Calculated properties

A (0001)-oriented surface of alpha-cobalt metal (14.1 Å thick film) was studied in r2SCAN, where its electronic density of states near the Fermi level (within about 0.2 eV) equals 0.721 states/eV per atom, its degree of spin polarisation around E_F equals -64.91 % and its maximum atom-resolved spin moment equals 1.983 μ_B.

A (001) film of nickel diarsenide (approximately 9 Å thick, with Fe on the outermost Ni sites) was studied in PBEsol, where its workfunction equals 4.70 eV.

Within PBEsol, a copper-for-gold substitution in LaAu in Cmcm, orthorhombic ((001)-oriented, in-plane biaxial strain of -0.5%, 1 of 12 sites doped) is found to have a substitutional energy of 1.40 eV.

Experimentally, K2PdCl4 (P4/mmm) has a density of 2.67 g/cm³ (flotation) and a = 7.026, c = 4.08 Å (diffraction). potassium chloropalladite in P4/mmm, tetragonal was studied in PBEsol, where its mass density equals 2.714 g/cm^3, its mean NN distance equals 2.555 Å, its lattice parameter a equals 6.985 Å, its c-axis lattice parameter equals 4.093 Å and its average nearest-neighbor distance for chlorine atoms equals 2.292 Å.